First-principles data

Formula, Symmetry, Case, Theory, Remark, Result, measured
Al4BP5, R3m, -, r2SCAN+D3(BJ)-ATM, -, cell volume per atom 18.7 Å^3/atom, -
InGa2P3, P3m1, -1.6% (0001) biaxial strain, LDA, -, cell volume per atom 21.0 Å^3/atom, -
bismuthinite (Bi2S3), Pnma, +0.75% biaxial strain in the (100) plane, r2SCAN+D3(BJ), -, cell volume per atom 25.2 Å^3/atom, unstrained Bi2S3 (Pnma): volume 24.91 Å³/atom (diffraction)
Ga3PAsSb, P3m1, same cell size and shape as In3PAsSb, r²SCAN, without LO-TO splitting, highest Γ-point phonon frequency 283 cm⁻¹, -
AgCu2AsTe4, I-42m, -, r²SCAN, -, unit-cell parameter a 6.162 Å; cell parameter along the c axis 11.81 Å; ρ 6.077 g/cm³; avg. NN distance rNN 2.593 Å; smallest first-neighbour distance of tellurium 2.551 Å; first-shell Te bond distance (max.) 2.771 Å, -
InGaTe3, Cmc2_1, [100] axis strained uniaxially by +1.5%, r2SCAN+D3(BJ), -, "E_strain 1.309 meV/atom; uniaxial stress (+ tensile, − compressive) 0.858 GPa", -
NbRu2Al, Fm-3m, +1.5% biaxial strain in the (001) plane, r2SCAN+D3(BJ), -, DOS near EF (about ±0.2 eV) 0.044 states/eV per atom; E_strain 9.877 meV/atom; half-trace of the in-plane stress tensor (compression negative) 7.209 GPa, -
LaZrTaO6, P4_2nm, -, PBEsol, -, ΔEf -3.24 eV/atom, -
KNbTe2, P63/mmc, -, PET-OMat-S+D3(BJ) (machine-learned potential), -, incompressibility 51 GPa, -
AlSiTe3, C2/m, +0.5% (001) biaxial strain, rVV10, -, softest optical mode frequency at q = 0 (negative if unstable) 59.47 cm⁻¹, -
Si5GeSn4, I-4m2, -, PBEsol, -, elastic stiffness constant C33 103.6 GPa; elastic stiffness constant C44 49.79 GPa; νH 0.240; estimated Vickers hardness (empirical correlation) 6.110 GPa; polycrystalline longitudinal elastic wave velocity vl 5.168 km/s; S-wave velocity of the polycrystalline material 3.022 km/s, -
CdSnZn2Te4, I-4, [001] axis strained uniaxially by -0.75%, vdW-DF2, -, "E_strain 0.120 meV/atom; uniaxial stress (+ tensile, − compressive) -0.112 GPa", -
V2HfWS8, Pmm2, on the lattice of V2TiWS8, PBEsol+DMFT, -, largest long-lived d-shell local moment in the paramagnetic state 0.711 Bohr magnetons; largest instantaneous d-electron local moment 1.859 Bohr magnetons; quasiparticle mass enhancement 1.521, -
RbHgInBr6, P312, -, PBEsol, -, Voigt–Reuss–Hill shear modulus 4.10 GPa; VRH-averaged elastic modulus E 11.13 GPa; elastic stiffness constant C11 26.52 GPa; elastic stiffness constant C12 15.80 GPa; elastic stiffness constant C13 9.59 GPa, -
Sc3NiCu2, Cmmm, +1.5% (001) biaxial strain, r²SCAN, -, cell volume per atom 16.7 Å^3/atom, -
IrRhPt4Al6, I4/mmm, -, PET-OMat-S (machine-learned potential), -, incompressibility 157 GPa, -
Ta4Cu3, P6/mmm, -, HSE06, -, DOS near EF (about ±0.2 eV) 0.521 states/eV per atom, -
RbNaLi2S2, P4mm, -, PBEsol, -, effective mass of electrons 0.34 m_0, -
Pd2B, P6_3/mmc, -, rMS-RPBEl, -, cell volume per atom 12.3 Å^3/atom, Pd2B (Pnnm): volume 12.47 Å³/atom (diffraction)
chalcopyrite silver indium ditelluride, -, -, GW (G0W0@HSE06), -, theoretical bandgap 1.09 eV, band gap 0.95 eV (chalcopyrite)
SrCa2As2, P-3m1, -1.2% (0001) biaxial strain, r2SCAN+D3(BJ)-ATM, -, static dielectric constant 12.5, -
Ba4Zn, I4/mmm, -, PBEsol, -, ρ 4.335 g/cm³; avg. NN distance rNN 3.721 Å; unit-cell parameter a 4.126 Å; cell parameter along the c axis 27.67 Å; mean distance between the Ba site and its first-shell neighbors 4.164 Å, -
Mg3Zr, P4/mmm, -, PBEsol, -, cell volume per atom 21.8 Å^3/atom, -
ThSiSe, I4/mmm, under +4.5% shear between [110] and [001], HSE12s, -, theoretical bandgap 0.00 eV, -
trigermanium tetranitride (Ge3N4), P31c, "[11-20] axis strained by +2.4%, remaining dimensions unchanged", PBEsol, -, static dielectric constant 10.1, "Ge3N4 (amorphous): static permittivity 8 (film, vapor deposited, average over growth temperatures)"
half-Heusler sodium zinc antimonide, -, -, r²SCAN, -, directionally averaged hole effective mass (harmonic mean) 0.076 m_0, -
Cd2Hg2STe3, Pmm2, -, PBEsol, -, incompressibility 45 GPa, -
Ga3AsSe3Te3, R3m, -, r2SCAN+D3(BJ), -, DOS near EF (about ±0.2 eV) 0.202 states/eV per atom, -
TaNi5Al4, P4/mmm, -, HSE06, -, ΔEf -0.60 eV/atom, -
K2LiAlH6, Fm-3m, at 1.5 GPa, QSGW, -, theoretical bandgap 5.82 eV, -
CdNiC2O6, R-3, -2% biaxial strain in the (0001) plane, HSE06, -, unit-cell parameter a 4.665 Å; cell parameter along the c axis 16.08 Å; ρ 4.787 g/cm³; avg. NN distance rNN 1.456 Å; smallest first-neighbour distance of carbon 1.276 Å; first-shell C bond distance (max.) 1.276 Å, -
gold (Au), R-3m, -, AM05, -, DOS near EF (about ±0.2 eV) 0.289 states/eV per atom; mean magnitude of the group velocity on the Fermi surface 12.75 10⁵ m/s, -